Computed values

When Al7Sb (P-6m2) is calculated with r2SCAN+SOC, the theoretical band gap is 0.00 eV.

We ran HSE on BiAuF6 (No. 225) (remark: doubtful: a missing or small moment may come from starting with too little spin, or none) and found that its theoretical band gap is 0.00 eV.

As measured, unstrained BaZrO3 (perovskite, Pm-3m) has a band gap of 5.0 eV (powder, optical spectroscopy). When BaZrO3 (No. 140) (+3% shear strain between [110] and [001]) is calculated with HSE, the theoretical band gap is 4.62 eV.

When Na2BeGeSe3S (No. 1) (+1.5% biaxial strain in the (001) plane, other dimensions held) is calculated with DD-RSH-CAM, the theoretical band gap is 3.75 eV.

We ran HSE on ScPSe3 (No. 11) and found that its theoretical band gap is 0.78 eV.

In experiments on unstrained YSi2 (phase not stated), the band gap is 0 eV (metallic, no gap). When AlB2-type YSi2 (+2.4% shear strain between [0001] and [1-100]) is calculated with HSE, the theoretical band gap is 0.00 eV.

When LiKMoSe4 (No. 82) is calculated with GGA-PBEsol, the theoretical band gap is 1.33 eV.

We ran B1WC on VNO (No. 14) and found that its theoretical band gap is 1.57 eV.

When LiAgAl2Te2Se2 (No. 5) is calculated with HSE, the theoretical band gap is 2.27 eV.

As measured, unstrained Zn2TiO4 (cubic inverse spinel, Fd-3m) has an optical gap of 3.44 eV (direct Tauc plot, phase assigned within multiphase powder, diffuse reflectance Tauc plot). We ran MS1 on Zn2TiO4 (No. 55) (on the lattice of Zn2HfO4) and found that its theoretical band gap is 2.55 eV.

We ran HSE on Y2LaInO (P4/mmm) and found that its theoretical band gap is 0.00 eV.

We ran HSE12 on Ba3SrHf4O12 (No. 38) and found that its theoretical band gap is 5.89 eV.

When Al2CO (No. 115) is calculated with revM11, the theoretical band gap is 7.19 eV.

We ran HSE on RbNaTeI6 (No. 149) and found that its theoretical band gap is 2.72 eV.

When ZrHfRu2 (No. 123) (on the lattice of ZrTaRu2) is calculated with HSE, the theoretical band gap is 0.00 eV.

We ran HSEsol on HfV2WN4 (No. 25) (on the lattice of HfNb2WN4) and found that its theoretical band gap is 0.00 eV.

We ran r2SCAN+rVV10 on CsNaMoCl6 (No. 149) (+1.2% biaxial strain in the (0001) plane) and found that its theoretical band gap is 0.25 eV.

When La2InSn3Al4 (Amm2) is calculated with GGA-PBEsol, the theoretical band gap is 0.00 eV.

When Y4AsTe3 (No. 65) is calculated with HSE, the theoretical band gap is 0.00 eV.

We ran r2SCAN+D3(BJ) on AgC2SeSO6F6 (No. 1) and found that its theoretical band gap is 0.00 eV.

When Sr5Al (No. 155) (on the lattice of Sr5Mg) is calculated with HSE, the theoretical band gap is 0.00 eV.

We ran r²SCAN on BeSiAs2 (No. 33) and found that its theoretical band gap is 1.22 eV.

When ZnAl2HfN4 (No. 121) is calculated with r²SCAN, the theoretical band gap is 3.03 eV.

In experiments on unstrained TiGe2 (Fddd), the band gap is 0 eV (metallic, no gap). We ran PBEsol+DMFT on C54 TiGe2 (-1% uniaxial strain along [001]) and found that its theoretical band gap is 0.00 eV.